DFT results

Crystal; Space group; System; Functional; Remark; Result; experiment
2H-WTe₂; -; -; hybrid DFT (HSE06); -; calculated band gap 1.20 eV; WTe2 (1T' monolayer, Pmn21): band gap 0.06 eV (monolayer, film, doped, ARPES)
β-Sn; I4₁/amd, no. 141; -; DFT (LDA); -; "density of states within about 0.2 eV of the Fermi energy 0.483 states/eV per atom; Fermi-surface average of vF 12.50 10⁵ m/s"; -
C54 TiSi₂; -; Nb dopant on a Ti site, with 12.5% niobium; revTPSS; -; density of states within about 0.4 eV of the Fermi energy 0.315 states/eV per atom; -
ScNbSe₂Te₂; Pmn2₁, no. 31; free-standing 2D crystal, number of layers: 2; rVV10; doubtful; density of states within about 0.2 eV of the Fermi energy 0.355 states/eV per atom; -
ordered SnSe₁.₅S₀.₅; -; vanadium dopant on a Sn site (next to 6 Se) in a sheet, on 1 of 12 sublattice sites; DFT-PBEsol; -; workfunction 6.14 eV; -
MoW5C3Si3; P31m; -; SevenNet-0 (machine-learned potential); -; bulk modulus 264 GPa; -
Zr₂Ti₂VN₅; Imm2, no. 44; -; DFT-PBEsol; -; "density of states within about 0.2 eV of the Fermi energy 0.515 states/eV per atom; spin polarisation near the Fermi level 7.22 %; largest local spin magnetic moment μ_spin 0.328 Bohr magnetons"; -
(112̄0) WC-type MoP surface; -; 9.6 Å thin film; DFT-PBEsol; -; specific surface energy 2.75 J/m^2; -
CsCl-type TiCo; -; -; DFT-PBE; -; V/N 13.2 Å3/atom; -
GeBiSbSe₄; R3m, no. 160; free-standing 2D crystal, 1-layer slab; rev-vdW-DF2; -; ΔEf -0.23 eV/atom; -
Mo3S4Te2; -; neutral S vacancy (site 1 of 4) in a sheet, 27-atom cell, from the pure elements; DFT (LDA); doubtful: it includes the strain energy of another functional's geometry; defect formation energy 3.08 eV; -
orthorhombic GeS; Pnma; sheet, 1 layer; hybrid DFT (HSE06); -; calculated Eg (direct) 2.642 eV; bulk GeS (Pnma): smallest direct gap 1.6 eV (single crystal, room-temperature absorption)
InSnO₃Br; Pmmm, no. 47; Sb dopant on a Sn site, on 1 of 4 sublattice sites; PET-MAD-S 1.6 (machine-learned potential); -; substitution energy E_sub 0.34 eV; -
ordered GaTe₀.₅Se₀.₅; P3m1, no. 156; free-standing 2D crystal, number of layers: 2; r2SCAN+D3(BJ); -; calculated Eg (direct) 1.448 eV; GaTe0.5Se0.5 (alloy, monoclinic, C2/m): band gap 1.8 eV (nanostructure, photoluminescence)
AgS; C2/c; (010) surface, 6.4 Å film; PW91; -; calculated band gap 0.00 eV; -
(0 1 0) In₃PAsSb surface; Imm2, no. 44; 6.6 Å thin film; DFT (r2SCAN); -; ionization potential (IP) 4.88 eV; -
(101̄0) AuCuIn₂ surface; P3̄m1, no. 164; 14.6 Å thin film; DFT-PBEsol; -; calculated band gap 0.00 eV; -
Na₃Li₃Cl₄I₂; P2/m, no. 10; -; DFT-PBE; -; mh* (harmonic average over directions) 0.631 m₀; -
HfZr5N6; P2/m; neutral N vacancy (site 2 of 4), 24-atom cell, from the pure elements; DFT-PBEsol; -; defect formation energy 3.39 eV; -
(101̄0) Mg₂ZnO₃ surface; P3̄m1, no. 164; 5.2 Å thin film; DFT-PBE; -; ionization potential (IP) 5.66 eV; -
4H-SiC; P63mc; (10-10) surface, 5.3 Å film, hydrogen-capped; HSE06@PBE; -; electron affinity χ 1.52 eV; -
YScInN₃; Imm2, no. 44; -; MACE-MPA-0 (machine-learned potential); -; V/N 13.1 Å3/atom; -
TaPO₅; -; (100) slab, film thickness ~10 Å, plane indexed on the ordered lattice, Se replacing the outermost O atoms; DFT-PBEsol; -; ionization potential (IP) 5.55 eV; -
ordered TiSi₀.₅Ge₀.₅; P2/m, no. 10; -; BLYP; -; "density of states within about 0.2 eV of the Fermi energy 0.591 states/eV per atom; Fermi-surface average of vF 3.290 10⁵ m/s"; -